{"compound": "FeCrTa₂", "space_group": "Fm-3m", "method": "MACE-MPA-0 (machine-learned potential)", "volume per atom [Å^3/atom]": 14.5}
{"compound": "NiCoCr₄B₄", "space_group": "Pmmm", "system": "(100) in-plane biaxial strain of +2%", "method": "DFT (PBEsol)", "volume per atom [Å^3/atom]": 8.8}
{"compound": "Pb2FeNbO6", "space_group": "Fm-3m", "system": "+1.6% uniaxial strain along [110]", "method": "PET-OMat-S (machine-learned potential)", "remark": "not the ground state", "volume per atom [Å^3/atom]": 12.8}
{"compound": "Al₂Ru", "space_group": "I4/mmm", "system": "(100) in-plane biaxial strain of -1.5%", "method": "SG4", "volume per atom [Å^3/atom]": 13.4}
{"compound": "Rh₂SiAs", "space_group": "Pmc2₁", "method": "HSE12", "volume per atom [Å^3/atom]": 14.4}
{"compound": "Hg₄Au₃AgS₄", "space_group": "P-1", "method": "DFT (PBEsol)", "volume per atom [Å^3/atom]": 23.6}
{"compound": "TeF₆", "space_group": "Im-3m", "system": "pressure: 6 GPa", "method": "vdW-DF2", "volume per atom [Å^3/atom]": 15.1}
{"compound": "CrB₂", "space_group": "R-3m", "system": "(10-10) in-plane biaxial strain of -2.4%", "method": "SevenNet-0 (machine-learned potential)", "volume per atom [Å^3/atom]": 7.8, "experiment": "unstrained CrB2 (P6/mmm): volume = 7.82 Å³/atom (diffraction)"}
{"compound": "μ-Co₆Ta₇", "system": "pressure: 1.5 GPa", "method": "r2SCAN meta-GGA", "volume per atom [Å^3/atom]": 14.0}
{"compound": "hexagonal diamond Si", "system": "(11-20) in-plane biaxial strain of -2.4%", "method": "DFT (PBEsol)", "volume per atom [Å^3/atom]": 19.3, "experiment": "unstrained Si (Fd-3m): volume = 20.02 Å³/atom (298 K, diffraction)"}
{"compound": "Ni₂RuCdC", "space_group": "P4/mmm", "method": "DFT (PBEsol)", "volume per atom [Å^3/atom]": 11.8}
{"compound": "Au7Ge", "space_group": "Fm-3m", "method": "r2SCAN meta-GGA", "volume per atom [Å^3/atom]": 17.7}
{"compound": "AgZrSi₂", "space_group": "P4/nmm", "method": "OFR2", "volume per atom [Å^3/atom]": 16.8}
{"compound": "Fe₅Ta₄Ti", "space_group": "P4/mmm", "system": "(001) in-plane biaxial strain of +2.4%", "method": "EAM (force field)", "volume per atom [Å^3/atom]": 14.1}
{"compound": "ZnMg₃Cd₄S₂Te₆", "space_group": "Cm", "method": "PET-OMAD-S (machine-learned potential)", "volume per atom [Å^3/atom]": 30.4}
{"compound": "Hg2SnSiP4", "space_group": "I-4", "method": "r2SCAN meta-GGA", "volume per atom [Å^3/atom]": 23.2}